Computed values

Compound, Space group, System, Functional, Remark, Result, measured
gallium(III) phosphate (GaPO4), Pnma, on the lattice of InPO4, rSCAN, -, computed minimum direct energy gap 3.155 eV, unstrained GaPO4 (P3121): band gap 7.1 eV
Ru3TiCN3, P3m1, -, PET-OMat-S (machine-learned potential), without LO-TO splitting, ω_max(Γ) 644 1/cm, -
Mg4As2Te, P-6m2, -, DFT-PBEsol, -, lowest Γ-point phonon frequency excluding acoustic modes (imaginary reported as negative) -128.1 1/cm, -
Al2PAs, Cm, -, DFT (LDA), doubtful: it includes the strain energy of another functional's geometry, ΔH_f -0.52 eV per atom, -
cubic sodium tungsten bronze (WNaO3), -, -, DFT-PBEsol, -, volume per atom 11.7 Å3/atom, volume 11.50 Å³/atom (diffraction)
silver indium antimonide (Ag3In4Sb), Pm, -, DFT (r2SCAN), -, volume per atom 23.9 Å3/atom, -
zirconium niobium nitride (ZrNbN2), Pmm2, -, DFT-PBE, doubtful: it includes the strain energy of another functional's geometry, ΔH_f -1.23 eV per atom, -
rhombohedral barium metatitanate, -, +1% biaxial strain in the (0001) plane, hybrid DFT (HSE06), -, computed minimum direct energy gap 4.283 eV, "unstrained BaTiO3 (tetragonal, P4mm): smallest direct gap 3.05 eV (single crystal, 298 K, from k^2 extrapolation, optical absorption edge)"
Sr2N, R-3m, "+2.4% uniaxial strain along [0001], other dimensions held", DFT-PBEsol, -, lowest Γ-point phonon frequency excluding acoustic modes (imaginary reported as negative) 99.75 1/cm, -
barium calcium hafnium oxide (BaCaHf2O6), P4/mmm, -, DFT-PBE, without LO-TO splitting, ω_max(Γ) 799 1/cm, -
PdCrO2, C2/m, -, DFT (r2SCAN), "doubtful: the average over energy may be far from the value at the Fermi level itself, and can even change the other way", DOS within ~0.4 eV of E_F 0.177 states/eV per atom, -
SnSiO4, Cmmm, -2% biaxial strain in the (001) plane, DFT (r2SCAN), -, strain energy 11.80 meV/atom; mean in-plane stress σ_∥ (positive = tensile) -9.910 GPa, -
barium lead arsenide (Ba2PbAs2), Cmc21, -, MACE-MPA-0 (machine-learned potential), -, bulk modulus B_0 31 GPa, -
yttrium nickel carbide (YNi4C), P6/mmm, -, DFT-PBE, -, total magnetic moment per atom 0.00 Bohr magnetons per atom, -
H2Mg2SiO5, Imm2, -, DFT-PBEsol, -, hole effective mass m_h* harmonically averaged over directions 6.708 m_0, -
magnesium zinc oxide (Mg3ZnO4), Pm-3m, -, DFT-PBEsol, -, computed minimum direct energy gap 3.356 eV, -